NbMoAs₂ (space group P-6m2), (11-20) slab, d_slab = 6.3 Å / GGA-PBEsol / mean nearest-neighbour distance 2.440 Å / film thickness t from the outermost nuclear positions 5.216 Å / min. internuclear distance 2.318 Å
Al₅N₂P₂As (space group R3m), (11-20) slab, d_slab = 3.6 Å / RPBE (remark: doubtful: it includes the strain energy of another functional's geometry) / surface formation energy 0.21 J/m^2
B20 NiSi (space group P2₁3) / GGA-PBEsol / DOS within ~0.4 eV of EF 0.359 states/eV per atom
Au2S3I (space group R-3m), neutral I vacancy, 24-atom cell / GGA-PBEsol / average nearest-neighbor outward relaxation at the defect site -0.006 Å / largest atomic shift in the host crystal 0.037 Å
CsZrBr₃ (space group P6₃/mmc), (10-10) slab, d_slab = 20.7 Å / GGA-PBEsol / DOS within ~0.2 eV of EF 0.504 states/eV per atom
TeSe₂ (space group C2) / vdW-DF-cx (remark: doubtful: the cell and its end members may not have kept one structure) / mixing energy relative to Te and Se in the P3121 structure -25.52 meV/atom
Nb2SnWS4Se4 (space group Pmm2) / PBE+rVV10L / DOS within ~0.4 eV of EF 0.454 states/eV per atom
YbZrSi₂ (space group Amm2) / GGA-PBE (remark: without LO-TO splitting) / maximum zone-center phonon frequency (no LO-TO splitting) 376 cm⁻¹
Ti2GaSi (space group Pmc21), (010) surface, 15.3 Å film / GGA-PBE / calculated electronic band gap 0.00 eV
TiNiAl₄ (space group Amm2), (010) slab, d_slab = 3.9 Å / rSCAN / calculated electronic band gap 0.00 eV
ZnGeN₂ (space group P2₁/c), (010) slab, d_slab = 6.4 Å / GGA-PBEsol / electron affinity (EA) 4.38 eV
rhombohedral NiSe, Se_Ni[0], cell size N_atoms = 30 / LAK / DOS within ~0.4 eV of EF 0.531 states/eV per atom
ordered Cd₀.₅Zn₀.₅Se (space group R3m), (11-20) slab, d_slab = 6.2 Å / AM05 / IP 5.68 eV
ZrTi3O8 (space group C222), N substituting for O (site 2 of 3), 1 in 24 / PBEsol0 (remark: doubtful) / calculated largest energy gap near the Fermi level 3.094 eV
W₃S₄Se₂ (space group Cm), 2D form, 4L / HSE06+D3(BJ) (remark: doubtful) / electron affinity (EA) 3.21 eV
wurtzite ZnSe (space group P6₃mc) / GGA-PBE / heat of formation -0.71 eV/atom [observed: ZnSe (F-43m): formation enthalpy = -163 kJ/mol (298 K)]
RuCo₃Ni₂ (space group Pmmm), (110) slab, d_slab = 4.1 Å / GGA-PBEsol / magnetization M 1.01 Bohr magnetons per atom
VSe (space group P6₃/mmc), (11-20) slab, d_slab = 7.3 Å / r²SCAN+rVV10 (remark: not the ground state) / magnetization M 1.36 Bohr magnetons per atom
HfPtSi₂ (space group Pmc2₁) / r²SCAN / a-axis lattice constant 3.274 Å / b-axis length 6.688 Å / unit-cell edge length c 6.037 Å
LiLu₂Pt (space group Fm-3m), (110) slab, d_slab = 4.8 Å / PET-OMAD-S (machine-learned potential) / surface formation energy 1.12 J/m^2
ilmenite-type MnSnO₃, V_Sn[0], cell size N_atoms = 40 / GGA-PBE / net spin magnetisation per cell 1.962 μB / highest spin moment of any atom 4.431 μB
TaVO₅ (space group Pmn2₁) / RPBE / V/N 13.6 A^3/atom [observed: TaVO5 (Pnma): volume = 16.19 Å³/atom (diffraction)]
ordered In₀.₅Ga₀.₅P₀.₅As₀.₅ (space group R3m), (11-20) slab, d_slab = 6.2 Å / HSE06@PBE / electron affinity (EA) 4.39 eV
delta-CsPbI3 (space group Pnma), (010) surface, 4.8 Å film / revPBE / IP 5.80 eV [observed: CsPbI3 (orthorhombic perovskite, Pnma): ionisation energy = 6.25 eV (film, UPS with fitted band onset)]
CuPt-ordered In₀.₅Al₀.₅P, (11-20) slab, d_slab = 6.0 Å / GGA-PBEsol / surface formation energy 0.85 J/m^2
MgTa₂O₆ (space group P4₂/mnm), Hf_Ta, substitution level 1/8 / GGA-PBEsol / a-axis lattice constant 4.740 Å / unit-cell edge length c 9.227 Å / avg. dopant–NN distance (6 neighbors) 2.060 Å / ΔV_atom/V_atom 0.989 %
GeBi2Sb2Te7 (space group P3m1) / rev-vdW-DF2 / calculated largest energy gap near the Fermi level 0.220 eV / calculated HOMO-LUMO energy gap ΔEHL 0.220 eV
ThRhAl (space group P-62m) / PET-MAD-S 1.6 (machine-learned potential) / V/N 20.6 A^3/atom
ordered PbS₀.₅Se₀.₅ (space group P4/nmm), (100) slab, d_slab = 4.3 Å / GGA-PBEsol / IP 4.84 eV
In2Ga4P3Sb3 (space group Pmm2), Sn substituting for In, 1 in 4 / GGA-PBE (remark: doubtful) / DOS within ~0.4 eV of EF 0.163 states/eV per atom
RuPtPd₄Bi₆ (space group R-3) / PET-OMat-S (machine-learned potential) / modulus of rigidity (Hill average) 24.46 GPa / Young's modulus (Voigt–Reuss–Hill average) 67.32 GPa / maximum zone-centre phonon frequency ω_max of the modelled cell 168.7 cm⁻¹ / E_mix (ref. PtPd₂Bi₃ and RuPd₂Bi₃, both R-3c) 8.131 meV/atom / ν_VRH 0.376 / longitudinal sound speed in the polycrystalline material 3.208 km/s
ordered NbW₀.₅Mo₀.₅S₄ (space group Pmm2), Sb_Nb (site 1 of 2), substitution level 1/8 / r²SCAN / DOS within ~0.4 eV of EF 0.342 states/eV per atom